Simulation summary

crystal; space group; case; functional; average volume per atom [Å³/atom]; measured
GaAl3N4; Cm; -0.5% biaxial strain in the (001) plane; PBE+D3; 10.7; -
RbNaHI; P4mm, no. 99; -; PBE; 35.1; -
Mg₃PAs; Pmm2, no. 25; biaxial ε_∥ = +3%, (010) plane; PBEsol; 23.8; -
hexagonal LiO; P63/mmc; -0.75% biaxial strain in the (0001) plane; PBEsol; 7.9; unstrained LiO (P63/mmc): volume 8.47 Å³/atom (diffraction)
Nb₂CAs MAX phase; P6₃/mmc, no. 194; biaxial ε_∥ = -0.75%, (0001) plane; PBEsol; 13.9; -
Hf₃TiAl₂C₂; P3m1, no. 156; biaxial ε_∥ = -0.75%, (101̄0) plane; PBEsol; 15.5; -
Ti₂CoCu; P4/mmm, no. 123; biaxial ε_∥ = -2%, (100) plane; PBE; 13.8; -
Al₄PAs₃; P4̄3m, no. 215; -; GFN1-xTB (tight binding); 21.5; -